First-principles data

PET-OMat-S (machine-learned potential) predicts that ZrCu2Ni2Ga (space group Imm2) (remark: doubtful: the cell and its end members may not have kept one structure) has an energy of mixing from ZrNi4Ga and ZrCu4Ga in the F-43m structure of -30.18 meV/atom.
EAM (force field) predicts that TiNiPd2 (space group P4/mmm) (pressurized to 3 GPa) has a volume of 14.5 Å³/atom.
PBEsol predicts that Cs3NbO2S2 (space group Imm2) has a volume of 35.5 Å³/atom.
PBEsol gives KInCl4 (space group I41/a) a shear modulus (Hill average) of 5.47 GPa, a Young's modulus (Hill average) of 14.33 GPa, an elastic constant C11 of 21.72 GPa, an elastic constant C12 of 10.93 GPa, an elastic constant C13 of 8.37 GPa and an elastic constant C33 of 16.76 GPa.
HSE06 gives A15 V3Si (ε_[111] = -0.8%, uniaxial) a lowest optical phonon at the zone centre (negative if imaginary) of -379.4 cm⁻¹.
PBEsol gives MnGaAl2 (space group I4/mmm) a bulk modulus of 118 GPa.
HSE06 gives SbGa3N3As (space group P3m1) a volume of 16.8 Å³/atom.
r²SCAN predicts that TaPt5 (space group P2/m) has a computed band gap of 0.00 eV.
HSE06+BSE predicts that BSe (space group R-3m) has a binding energy of the lowest direct exciton of 0.266 eV, an energy of the lowest bright exciton of 3.609 eV and a refractive index at 589 nm with excitons of 2.902.
r²SCAN predicts that CaZn3Ge (space group I4mm) (remark: doubtful: it relaxed to a cell whose proportions differ from the given one's by over 8%) has a volume of 18.5 Å³/atom.
r²SCAN predicts that rhombohedral BiAlO3 (space group R3c) (+2.25% shear strain between [1-100] and [11-20]) has a lowest optical phonon at the zone centre (negative if imaginary) of 74.29 cm⁻¹, a mean electronic relative permittivity of 5.430 and a long-wavelength refractive index (mean over directions) of 2.330.
PBEsol gives YAlF6 (space group Fm-3m) (-3% biaxial strain parallel to (001)) a volume of 14.8 Å³/atom.
PBEsol predicts that Ca2Mg3Al (space group R-3m) has a density of states within about 0.2 eV of the Fermi level of 0.644 states/eV per atom, a Drude plasma energy (mean over directions) of 4.785 eV, a Drude plasma energy (in the basal plane) of 4.419 eV, a Drude plasma energy (along c) of 5.444 eV, a resistivity times mean free path, ρλ (mean over directions) of 13.48 10⁻¹⁶ Ω m² and a resistivity times mean free path, ρλ (in the basal plane) of 15.00 10⁻¹⁶ Ω m².
HSE06 predicts that Nb2Pb (space group I4/mmm) has a volume of 19.6 Å³/atom.
r²SCAN gives NiAl (space group P3m1) a volume of 12.5 Å³/atom. As measured, NiAl (Pm-3m) has a volume of 11.96 Å³/atom (diffraction).
SevenNet-0 (machine-learned potential) gives magnesiocoulsonite (MgV2O4) (remark: not the ground state) a lowest optical phonon at the zone centre (negative if imaginary) of -71.49 cm⁻¹.
vdW-DF3-opt1 predicts that HfTi2Te6 (space group P-31m) has a density of states within about 0.2 eV of the Fermi level of 0.464 states/eV per atom.
HSE06 gives LiVS3 (space group P1) a density of 2.227 g/cm³, a mean distance to the nearest neighbour of 2.167 Å and a mean distance from S to its nearest neighbour of 2.122 Å.
HISS gives Ti3RePd2 (space group P4/mmm) a computed band gap of 0.00 eV.
HSE06 predicts that 8H-SiC (ε = +3% along [0001], all other strain components zero) has a computed band gap of 2.57 eV. In the lab, unstrained SiC (8H, P63mc) shows a band gap of 2.86 eV (indirect, exciton gap).
HSE06 gives BaSrBiBr (space group R-3m) a computed band gap of 2.25 eV.
CHGNet 0.3.0 (machine-learned potential) predicts that Ta2Co3Cu (space group R-3m) (remark: without LO-TO splitting) has a highest zone-center phonon frequency of 278 cm-1.
PBEsol gives ZrWTiN2 (space group Cc) a density of states within about 0.2 eV of the Fermi level of 0.315 states/eV per atom, a shear modulus (Hill average) of 139.9 GPa, a Young's modulus (Hill average) of 358.6 GPa, a Poisson's ratio (Hill average) of 0.282, a longitudinal speed of sound in a polycrystal of 6.864 km/s and a transverse speed of sound in a polycrystal of 3.784 km/s.
r²SCAN gives Cs2HgI (space group Cmcm) (cell parameters taken from Cs2HgBr) a density of states within about 0.2 eV of the Fermi level of 0.445 states/eV per atom.